DFT results

According to GFN1-xTB (tight binding), fluorite-type nickel disilicide (under uniaxial strain of +2% in the [111] direction, other dimensions fixed) (remark: without LO-TO splitting) has a highest optical phonon frequency at Γ of 180 1/cm.
According to r2SCAN, CdPbPSb (space group R3m) has an electronic density of states near the Fermi level (within about 0.2 eV) of 0.355 states/eV per atom and an average Fermi velocity of 4.519 10⁵ m/s.
At the MACE-MPA-0 (machine-learned potential) level, BIn2N4Sc (space group Cm) shows a volume of 12.8 A^3/atom.
At the PBE level, P3Sr3V (space group Cmce) shows a volume of 26.7 A^3/atom.
According to LDA, Al2O6SrTi (space group R32) (pressure: 12 GPa) has a calculated Eg of 1.96 eV.
At the PBE level, CuOScTe (space group Pmm2) (ε_biax = +1% in the (001) plane) shows an elastic strain energy of 2.224 meV atom⁻¹ and a ⟨σ∥⟩ (tension positive) of 1.829 GPa.
At the PBEsol level, ZrSiO4 (space group Cmc21) shows a formation energy of -3.06 eV/atom. Experiment gives ZrSiO4 (zircon, I41/amd) a formation enthalpy of -2033.4 kJ/mol.
At the PBEsol level, tetragonal rutile stannic oxide shows a volume of 12.2 A^3/atom. In the lab, it shows a volume of 11.92 Å³/atom (diffraction).